SnSi2CGe2 (Imm2) | PBEsol+D3(BJ) (remark: doubtful: it includes the strain energy of another functional's geometry) | formation energy 0.36 eV/atom
Ni₂PtPd₃Si₃ (#38) | PBEsol | formation energy -0.63 eV/atom
AlB2-type MgB2 (P6/mmm) | PBEsol (remark: doubtful: it includes the strain energy of another functional's geometry) | formation energy -0.14 eV/atom; vs experimental value: formation enthalpy -55.66 kJ/mol, or -0.1923 eV/atom (calorimetry)
Ba4Ti2PtO10 (Cmce) | PBEsol | formation energy -2.73 eV/atom